First-principles data

At the LDA level, the (11-20) surface of Ge6SiC (space group P3m1) (9.5 Å film) (remark: doubtful: the gap is so narrow that the bands may be crossed or inverted) shows a calculated direct band gap of 0.100 eV.
At the HSE06 level, chalcopyrite copper aluminum sulfide(110) surface (9.4 Å thick film) shows a calculated direct band gap of 2.878 eV. Measurements on bulk CuAlS2 (chalcopyrite, I-42d) find a band gap of 3.46 eV.
According to r2SCAN+rVV10, GeTiO3 (space group R-3) has a calculated direct band gap of 1.643 eV.
According to HSE06@PBE, layered hexagonal aluminium nitride(10-10) surface (space group P6_3/mmc) (8.6 Å thick film) has a calculated direct band gap of 2.858 eV. As measured, AlN (F-43m) has a smallest direct gap of 5.93 eV (film, spectroscopic ellipsometry).
At the HSE06 level, the (11-20) surface of InGaZnO4 (space group R3m) (8.3 Å film) shows a calculated direct band gap of 3.164 eV. Measurements on bulk InGaZnO4 (R-3m) find a band gap of 3.5 eV (single crystal).
At the PBEsol level, a sheet of Si3H (with F for the outermost H) shows a calculated direct band gap of 1.272 eV.
According to LDA, wurtzite boron monophosphide(11-20) surface (7.9 Å thick film) has a calculated direct band gap of 1.518 eV. As measured, BP (F-43m) has a smallest direct gap of 4.25 eV (film, photo- and electroreflectance).
At the HSE06 level, InN (indium(III) nitride) shows a calculated direct band gap of 0.746 eV. Experiment gives it a band gap of 0.7 eV (photoluminescence).
At the rev-vdW-DF2 level, 1T-HfS2 (space group P-3m1) shows a calculated direct band gap of 1.867 eV.
At the HSE03 level, an atomically thin sheet of 1T-tin(IV) selenide (4-layer stack) shows a calculated direct band gap of 1.345 eV. Measurements on bulk SnSe2 (CdI2 type, P-3m1) find a smallest direct gap of 1.62 eV (single crystal, 300 K, forbidden direct transitions, optical absorption edge).
At the r2SCAN level, In2BAs3(100) surface (space group Imm2) (9.8 Å thick film) shows a calculated direct band gap of 1.132 eV.
At the PBE+D3 level, Cd2SbPS6 (space group Cm) shows a calculated direct band gap of 1.393 eV.
According to PBEsol, the (11-20) face of CdSiAs2 (cadmium silicon diarsenide) (space group R3m) (8.2 Å thick film) has a calculated direct band gap of 0.543 eV. Measurements on bulk CdSiAs2 (chalcopyrite, I-42d) find a band gap of 1.51 eV.
At the PBE0 level, Y2ScInN4(100) surface (space group I4/mmm) (7.2 Å thick film) shows a calculated direct band gap of 1.780 eV.
At the r2SCAN+D3(BJ) level, an atomically thin sheet of BiSbSeTe2 (space group Pm) (2-layer stack) shows a calculated direct band gap of 0.583 eV.
At the PBE0@PBE level, rock-salt BaSe (space group Fm-3m) shows a calculated direct band gap of 3.772 eV. Experimentally, it has a smallest direct gap of 3.66 eV (NaCl structure, 2 K, at X).